Calculated properties

Experiment gives GaN (Fm-3m) a bulk modulus of 208 GPa (NaCl type, bulk material, high-pressure phase, high-pressure X-ray diffraction). Within DFT-PBEsol, rock-salt GaN in Fm-3m is found to have an incompressibility of 232 GPa.
HfTiCN in P4/mmm was studied in WC, where its E_f equals -1.48 eV per atom.
Within PET-OMat-S (machine-learned potential), molybdenum indium selenide (Mo3InSe3) in P63/m is found to have an average volume per atom of 22.9 Å3/atom.
lead manganese iodide (PbMnI4) in R-3m (+0.5% (0001) biaxial strain) was studied in LDA+U, where its maximum atom-resolved spin moment equals 4.553 μ_B.
In the lab, ZrN (Fm-3m) shows a bulk modulus of 216 GPa (single crystal, from measured single-crystal elastic constants). Within DFT (LDA), rock-salt zirconium nitride in Fm-3m is found to have an incompressibility of 286 GPa.
barium strontium zirconium oxide (BaSrZr2O6) in I-42m was studied in rigid-ion Morse (force field), where its frequency of the lowest Γ-point optical mode (negative values denote imaginary frequencies) equals 27.77 1/cm.
hafnium tungsten titanium oxide (HfWTi2O8) in Cm was studied in DFT (r2SCAN), where its average volume per atom equals 12.8 Å3/atom.
CuAl2-type CuIn2 in I4/mcm was studied in SevenNet-0 (machine-learned potential), where its average volume per atom equals 20.4 Å3/atom.
Sn3N4 (tin nitride) in I-43d was studied in GLLB-SC, where its effective mass of electrons equals 0.13 m_e.
Within DFT-PBE, thallium gallium aluminum phosphide (TlGaAlP3) in Imm2 is found to have an effective mass of electrons of 0.09 m_e.
the Pd-Ni-In compound PdNiIn3 in P3m1 was studied in DFT-PBEsol, where its average volume per atom equals 18.5 Å3/atom.
Within DFT-PBEsol, hafnium tin oxide (HfSn3O8) in Pmmm is found to have an average volume per atom of 10.9 Å3/atom.
Within GFN1-xTB (tight binding), tin silicide (SnSi11) in P3m1 is found to have an elastic stiffness coefficient c44 of 34.00 GPa, a Poisson's ratio (Hill) of 0.290, an empirical Vickers hardness estimate of 5.870 GPa, a longitudinal acoustic velocity (polycrystalline average) of 7.093 km s⁻¹, a transverse wave speed cT in a polycrystalline solid of 3.859 km s⁻¹ and a Debye temperature (elastic) of 452.9 K.
BiAsSeTe2 in R3m was studied in PET-OMat-S+D3(BJ) (machine-learned potential), where its E_f equals -0.16 eV per atom.
Within DFT-PBE, tetragonal strontium carbide (+3% uniaxial deformation along [110], cell otherwise fixed) is found to have an elastic strain energy of 3.113 meV/atom and an applied uniaxial stress (σ > 0 for tension) of 2.277 GPa.
Within WC, HfPbO2S in P4/mmm (fixed BaHfO2S cell) is found to have a theoretical minimum direct energy gap of 1.605 eV.